With rSCAN, we obtain for NbHf3O8 (P2/m) (+3% uniaxial strain parallel to [010]) (remark: doubtful) an electronic density of states near the Fermi level (within about 0.4 eV) of 0.272 states/eV per atom.
With PBEsol, we obtain for TaSi5C5Sn (P3) (+3% uniaxial deformation along [11-20], cell otherwise fixed) an electronic density of states near the Fermi level (within about 0.4 eV) of 0.224 states/eV per atom.
With r2SCAN, we obtain for ThCr2Si2-type LaCo2P2 (antiferromagnetic order between adjacent (001) planes) an electronic density of states near the Fermi level (within about 0.4 eV) of 0.644 states/eV per atom and a highest spin magnetic moment among all atomic sites of 0.507 μB. In the lab, LaCo2P2 (I4/mmm) shows an ordered moment of 0.46 μB (single crystal, for Co, 2 K, spontaneous magnetisation per Co).
Calculations on Hg6S5Se (P-3m1) with PBEsol (remark: doubtful) yield an electronic density of states near the Fermi level (within about 0.4 eV) of 0.319 states/eV per atom.
Calculations on RuNbO4 (P21/c) with PBE (remark: doubtful) yield an electronic density of states near the Fermi level (within about 0.4 eV) of 0.579 states/eV per atom and a spin polarization near the Fermi level of -16.91 %.
Calculations on In3Ag5O4 (C2/m) with SCAN yield an electronic density of states near the Fermi level (within about 0.4 eV) of 0.199 states/eV per atom.
Calculations on Ga2AlB3P6 (P3m1) with vdW-DF-C09 yield an electronic density of states near the Fermi level (within about 0.4 eV) of 0.270 states/eV per atom.
Calculations on HfMoSe4 (P-3m1) (+1.5% (0001) biaxial strain, out-of-plane dimension fixed) with rev-vdW-DF2 yield an electronic density of states near the Fermi level (within about 0.4 eV) of 0.174 states/eV per atom.
With SCAN, we obtain for Ti2NbVS8 (Pmmm) (shear strain of +3% between the [010] and [100] directions) an electronic density of states near the Fermi level (within about 0.4 eV) of 0.368 states/eV per atom, a spin polarization near the Fermi level of 50.41 % and a highest spin magnetic moment among all atomic sites of 1.424 μB.
With WC, we obtain for Hf3TaFe8 (P3m1) an electronic density of states near the Fermi level (within about 0.4 eV) of 1.043 states/eV per atom, a spin polarization near the Fermi level of -9.14 % and a highest spin magnetic moment among all atomic sites of 1.698 μB. In experiments on Hf3TaFe8 (P63/mmc), the ordered moment is 1.02 μB (for Fe, 2 K, neutron powder diffraction).
Calculations on HfNbSi2O8 (P2) (-3.6% uniaxial deformation along [100], cell otherwise fixed) with r2SCAN (remark: doubtful: the average over energy may be far from the value at the Fermi level itself, and can even change the other way) yield an electronic density of states near the Fermi level (within about 0.4 eV) of 0.306 states/eV per atom.
With AM05, we obtain for TiTa5Ru6 (P2/m) (-2% biaxial strain parallel to (010)) an electronic density of states near the Fermi level (within about 0.4 eV) of 0.609 states/eV per atom.
Calculations on SiGe5C2 (P3m1) with LDA yield an electronic density of states near the Fermi level (within about 0.4 eV) of 0.304 states/eV per atom.
With vdW-DF2, we obtain for CaHfAu10 (P6/mmm) (constrained to the CaHfPd10 lattice) an electronic density of states near the Fermi level (within about 0.4 eV) of 0.434 states/eV per atom.
With r2SCAN, we obtain for InCuO (P-42m) an electronic density of states near the Fermi level (within about 0.4 eV) of 0.377 states/eV per atom.
With r2SCAN, we obtain for Ti2SiGe3 (Pc) an electronic density of states near the Fermi level (within about 0.4 eV) of 0.333 states/eV per atom and an energy relative to the ordered C2 structure of -3.942 meV atom⁻¹.